DFT results

Li2SrZn2Ge2 (space group R-3m) was studied in r2SCAN meta-GGA, where its colour CIELAB (L*) equals 72, its colour CIELAB (a*) equals -2, its colour CIELAB (b*) equals 2 and its colour CIELAB (C*) equals 3. Within r²SCAN+rVV10, AgAuF4 (space group C2/c) is found to have a volume of 14 Å³/atom. When AgAuF4 (I4/mcm) is measured, the volume is 15.12 Å³/atom (diffraction). ThI3Cl (space group C2/m) was studied in r²SCAN+rVV10, where its calculated least direct gap equals 2.77 eV and its calculated band gap with spin-orbit coupling equals 2.57 eV. Mg3Bi (space group I4/mmm) was studied in r2SCAN meta-GGA, where its permittivity at 633 nm (ε1) equals -13 and its permittivity at 633 nm (ε2) equals 25. Cs3HgZn2F9 (space group P-3m1) was studied in r²SCAN shifted to the HSE06 gap, where its refractive index at long wavelengths equals 1.63, its electronic permittivity equals 2.65, its refractive index at 589 nm equals 1.65, its birefringence at long wavelengths equals 0.001, its birefringence at 589 nm equals 0.001 and its Abbe number equals 53. Within r2SCAN meta-GGA, Pd5ZnSb (space group P4/mmm) is found to have a quadrupole coupling size (Sb) of 80.5 MHz and a highest NQR line (Sb) of 24.2 MHz. Within r2SCAN meta-GGA, Sc2HfZn2 (space group Cmcm) is found to have a resistivity times mean free path along worst axis of 40.2 ×10⁻¹⁶ Ω m². Within r²SCAN+rVV10, KTaI3Cl3 (space group R3m) is found to have a field gradient Vzz (Cl) of 8.34 ×10²¹ V/m², a field gradient's asymmetry (Cl) of 0.36, a quadrupole coupling size (Cl) of 16.5 MHz and a highest NQR line (Cl) of 8.41 MHz. Within r²SCAN+U, AgFeP2O7 (space group P21/c) is found to have an electrons per atom (filled shells, Ag 4d) of 9.9, a band centre from the valence band top (filled shells, Ag 4d) of -0.87 eV, an electrons per atom (filled shells, Fe 3d) of 5.6, a band centre from the valence band top (filled shells, Fe 3d) of -6.42 eV, an electrons per atom (filled shells, P 3p) of 1.1 and a band centre from the valence band top (filled shells, P 3p) of -6.10 eV. Within r2SCAN meta-GGA, Na5AgF6 (space group C2/m) is found to have a volume of 13 Å³/atom. Li2Mo4O13 (space group P-1) was studied in r2SCAN meta-GGA, where its distance to the next valence band equals 0.05 eV. FeIrPd (space group P4/nmm) was studied in r2SCAN meta-GGA, where its magnetic moment equals 0.0 μB/atom. Within r2SCAN meta-GGA, MgAu2In (space group Pm) is found to have a permittivity at 633 nm (ε1) of -15 and a permittivity at 633 nm (ε2) of 19. Eu2Rh5B4 (space group Fmmm) was studied in r2SCAN meta-GGA, where its reflectance (450 nm) equals 44 %, its reflectance (550 nm) equals 52 %, its reflectance (633 nm) equals 56 % and its reflectance (650 nm) equals 56 %. rock-salt BaO (space group Fm-3m) was studied in r²SCAN+SOC, where its valence split off energy equals 0.24 eV, its valence spin splitting equals 0.00 meV, its valence spin splitting coefficient α equals 0.00 eV Å, its conduction spin splitting equals 0.00 meV and its conduction spin splitting coefficient α equals 0.00 eV Å. ScMgNiRh (space group P4mm) was studied in r2SCAN meta-GGA, where its field gradient Vzz (Rh) equals -0.83 ×10²¹ V/m² and its field gradient's asymmetry (Rh) equals 0.00.